Calculated properties

When Al (-3.6% strain applied along the [111] axis) is calculated with PBEsol, the electronic density of states near the Fermi level (within about 0.2 eV) is 0.376 states/eV per atom, the Fermi-surface average of vF is 14.87 10⁵ m/s, the Drude plasma energy ħω_p averaged over directions is 12.46 eV, the in-plane Drude plasma frequency is 12.68 eV, the intraband plasma frequency ωp (E ∥ c) is 12.00 eV and the direction-averaged resistivity scaling figure of merit (ρ0λ) is 4.997 10⁻¹⁶ Ω m². In experiments on unstrained Al (Fm-3m), the plasma energy is 12.5 eV (Drude fit to optical data), the plasma energy is 14.9 eV, the plasma energy is 14.76 eV (Drude parameter) and the product of resistivity and mean free path is 7.6 10⁻¹⁶ Ω m² (single crystal, by Fuchs' model, residual resistivity against thickness).